First-principles data

Crystal	Space group	Functional	Result	experiment
pyrochlore Y2Ti2O7	Fd-3m	PBE+D3	average volume per atom 11.7 Å3/atom	volume = 11.70 Å³/atom (293 K, diffraction)
CdO	Fm-3m	vdW-DF3-opt2	unit cell dimension a 4.717 angstrom	a = 4.696 Å (diffraction)